Computed values

Formula & Space group & lab value & Method & Remark & Result \\
\hline
HgCd4Cl8 & C2/m & - & r²SCAN+rVV10 & - & electron density of states mass 0.99 m_e; effective density of conduction states at 300 K 2.5e+19 per cm³; distance to the next conduction band 0.93 eV; hole mass 1.8 m_e; hole density of states mass 5.8 m_e; effective density of valence states at 300 K 3.5e+20 per cm³ \\
intermetallic PuCoSn & P-62m, #189 & - & DFT-r2SCAN & - & site moments (Pu) 4.89 μB; site moments (Sn) -0.06 μB \\
intermetallic Co2Ni3Pt3 & Pmmm, #47 & - & DFT-r2SCAN & - & nearest neighbours (Ni–Pt) 2.55 Å; nearest neighbours (Co–Ni) 2.56 Å \\
chalcopyrite CuAlS2 & - & band gap = 3.5 eV (optical absorption and thermoreflectance) & DFT-HSE06 & - & theoretical least direct gap 3.16 eV; theoretical band gap with spin-orbit coupling 3.15 eV \\
intermetallic Ti5AlSn2 & I4/mcm, #140 & - & DFT-r2SCAN & - & largest spin moment within a sphere 0.59 μB; best other order less best altermagnet -9.8 meV per magnetic atom \\
barium thulium oxide Ba3Tm4O9 & R32, #155 & - & DFT-HSE06 & 4f levels left out & theoretical band gap 4.8 eV \\
intermetallic MgRh3Sn2 & Cmmm, #65 & - & DFT-r2SCAN & - & field gradient Vzz (Mg) -0.98 ×10²¹ V/m²; field gradient's asymmetry (Mg) 0.41; quadrupole coupling size (Mg) 4.74 MHz; highest NQR line (Mg) 1.38 MHz; field gradient Vzz (Sn) -2.33 ×10²¹ V/m²; field gradient's asymmetry (Sn) 0.05 \\
mercury cadmium selenide HgCdSe2 & I-42d, #122 & - & r²SCAN+rVV10 & - & field gradient Vzz (Cd) -0.28 ×10²¹ V/m²; field gradient's asymmetry (Cd) 0.00; field gradient Vzz (Se) -5.38 ×10²¹ V/m²; field gradient's asymmetry (Se) 0.99 \\
scandium chromium ruthenium boride Sc2CrRu5B2 & P4/mbm, #127 & - & DFT-r2SCAN & - & plasma frequency 3.44 eV; rms Fermi velocity 3.05 ×10⁵ m/s; resistivity times mean free path 13.7 ×10⁻¹⁶ Ω m²; lowest plasma frequency 2.39 eV; highest plasma frequency 4.90 eV; resistivity times mean free path along best axis 7.15 ×10⁻¹⁶ Ω m² \\
Mg3HfFe8 & R3m & - & DFT-r2SCAN & - & formation energy 0.1 eV per atom \\
intermetallic YSc2In & Immm, #71 & - & DFT-r2SCAN & - & permittivity at 633 nm (ε1) 0.35; permittivity at 633 nm (ε2) 18 \\
Cu2CdSnS4 & Pmn21 & - & DFT-r2SCAN & - & formation energy -0.5 eV per atom \\